According to PBEsol, a Ga<sub>Ge</sub> center (next to 4 Ge) in Ge<sub>3</sub>Si (P6<sub>3</sub>mc) (1 in 24) has an a-axis lattice constant of 3.947 angstrom, a lattice constant c of 13.01 angstrom, an average distance from the dopant site to its 4 nearest neighbors of 2.416 angstrom and an atomic volume change ΔΩ/Ω<sub>0</sub> of -0.101 %.
According to r2SCAN, YAlO3 (Imma) has an a-axis lattice constant of 5.202 angstrom, a b lattice parameter of 7.412 angstrom and a lattice constant c of 5.243 angstrom.
At the PBEsol level, Sb substituting for As (site 5 of 6) in Ga5Al2PAs6 (Cm) (1 in 18) shows an a-axis lattice constant of 6.928 angstrom, a b lattice parameter of 3.999 angstrom, a lattice constant c of 22.97 angstrom, an average distance from the dopant site to its 4 nearest neighbors of 2.584 angstrom and an atomic volume change ΔΩ/Ω<sub>0</sub> of 1.144 %.
According to r2SCAN+D3(BJ), trigonal tellurium has an a-axis lattice constant of 4.465 angstrom and a lattice constant c of 5.939 angstrom. In the lab, it shows a = 4.456, c = 5.927 Å (hexagonal A8, 293 K).
According to rev-vdW-DF2, CrCl3 (C2/m) has an a-axis lattice constant of 5.950 angstrom, a b lattice parameter of 10.30 angstrom, a lattice constant c of 6.049 angstrom, a ρ of 2.994 g/cm^3, an average nearest-neighbor distance ⟨d<sub>NN</sub>⟩ of 2.341 angstrom and a lattice angle β of the conventional cell of 108.6 deg. When it is measured, a = 5.959, b = 10.321, c = 6.114 Å (monoclinic layered, 298 K, single crystal diffraction, on the paper's own axes). When CrCl3 (hexagonal) is measured, the density is 2.87 g/cm³ (298 K).
At the PBEsol level, LiRuN (P6<sub>3</sub>mc) (under +1.6% of biaxial strain in the (0001) plane (on the ordered crystal's own axes)) shows an a-axis lattice constant of 3.212 angstrom and a lattice constant c of 8.440 angstrom.
According to PBE, SnPbSTe (R3m) has an a-axis lattice constant of 4.388 angstrom and a lattice constant c of 21.64 angstrom.
According to PBEsol, a (100)-oriented slab of HfO<sub>2</sub> (hafnia) (about 7 Å thick) has an a-axis lattice constant of 3.552 angstrom, a b lattice parameter of 5.131 angstrom, an average nearest-neighbor distance ⟨d<sub>NN</sub>⟩ of 2.009 angstrom and a vertical distance between the top and bottom atoms of 5.670 angstrom.
At the PBE level, Sn substituting for Al in InAlZnO4 (R3m) (1 in 4) shows an a-axis lattice constant of 3.354 angstrom, a lattice constant c of 26.25 angstrom, an average distance from the dopant site to its 5 nearest neighbors of 2.080 angstrom and an atomic volume change ΔΩ/Ω<sub>0</sub> of 4.847 %.
According to PBEsol, a Zn<sub>Pt</sub> center in PtPdSi<sub>2</sub> (Pmn2<sub>1</sub>) (12.5% Zn) has an a-axis lattice constant of 3.545 angstrom, a b lattice parameter of 5.546 angstrom, a lattice constant c of 5.997 angstrom, an average distance from the dopant site to its 10 nearest neighbors of 2.650 angstrom and an atomic volume change ΔΩ/Ω<sub>0</sub> of 0.119 %.
According to PBEsol, GaAlAs<sub>2</sub> (P3m1) (under -0.8% of biaxial strain in the (0001) plane) has an a-axis lattice constant of 3.979 angstrom and a lattice constant c of 6.626 angstrom.
According to PBE, Al substituting for Ga in Ta3Ga2 (P4/mbm) (1 in 12) has an a-axis lattice constant of 6.928 angstrom, a lattice constant c of 3.517 angstrom, an average distance from the dopant site to its 9 nearest neighbors of 2.686 angstrom and an atomic volume change ΔΩ/Ω<sub>0</sub> of 0.081 %.